Simulation summary

At the DFT (PBE) level, ordered Sc₀.₅Al₀.₂₅In₀.₂₅N [Cm] shows a bulk modulus of 193 GPa.
According to DFT (PBEsol), Fe₃Co [Pmma] has a volume of 11 Å³ per atom.
At the DFT (r2SCAN) level, tin incorporated on the tantalum sublattice (SnTa) in TiTaNbC₃ [P3m1] (substitution level 1/4) shows a substitution energy of 5.9 eV.
At the DFT (LDA) level, iron(II) orthogermanate [Fd-3m] (remark: doubtful: it includes the strain energy of another functional's geometry) shows a formation energy of -1.5 eV per atom.
According to DFT (PBE), the (100) surface plane of ordered In₀.₂Ga₀.₈As [Imm2] (8.3 Å thin film) has a surface energy of 0.5 J/m².
According to DFT (r2SCAN), the (010) surface plane of ordered Zr₀.₂₅Ti₁.₇₅N [Amm2] (7.0 Å thin film) has a density of states within about 0.2 eV of the Fermi level of 0.729 states/eV per atom.
According to DFT (PBE), the (11-20) surface plane of LaY [R3m] (3.7 Å thin film) has a surface energy of 1.0 J/m².
According to DFT (PBEsol), the (11-20) surface plane of CoZnAsBr [R3m] (5.3 Å thin film) has a mean distance to the nearest neighbour of 2.310 Å, a distance between the film's outermost nuclei of 5.157 Å and a shortest distance between two atoms of 2.191 Å.
According to DFT (PBEsol), RhPtCu₆ [P-6m2] has a density of states within about 0.4 eV of the Fermi level of 0.612 states/eV per atom.
At the DFT (PBE) level, a neutral nitrogen vacancy (VN) in B₂NAs [P-4m2] (32 atoms per supercell) shows a mean outward shift of the defect site's first shell of neighbours of 0.428 Å and a largest shift of a host atom of 0.461 Å.
According to HSE06@PBE, the (110) surface of orthorhombic tridymite (SiO2) [C2221] (4.4 Å film) has an electron affinity of 2.4 eV. Experimentally, SiO2 (amorphous) has an electron affinity of 0.9 eV (300 K, approximate).
According to DFT (r2SCAN), a neutral sulfur vacancy (VS) (next to 3 Cd and 1 Zn) in ordered Cd₀.₅Zn₀.₅S [P3m1] (36-atom simulation cell, with respect to the elemental phases) (remark: doubtful: it includes the strain energy of another functional's geometry) has a formation energy of 2.5 eV.
According to SevenNet-l3i5 (machine-learned potential), the (001) surface plane of Ta₂NbSi₆ [C222] (13.1 Å thin film) has a surface energy of 1.7 J/m².
According to MACE-MPA-0+D3(BJ) (machine-learned potential), Ir substituting for Ta in LuTaO4 [P2/c] (1 in 4) (remark: doubtful: this method may have relaxed the cell to another structure than the given one) has a substitution energy of 8.9 eV.
At the revPBE level, the (110) surface plane of ordered Sc₀.₈In₀.₂N [I4/mmm] (6.8 Å thin film) shows an ionization energy of 3.5 eV.
At the HSE06@PBE level, the (100) surface plane of ditantalum pentoxide [Pmmn] (9.7 Å thin film) shows a calculated smallest direct gap of 4.298 eV. Experiment gives bulk Ta2O5 (Amm2) a band gap of 4.0 eV (powder, diffuse reflectance).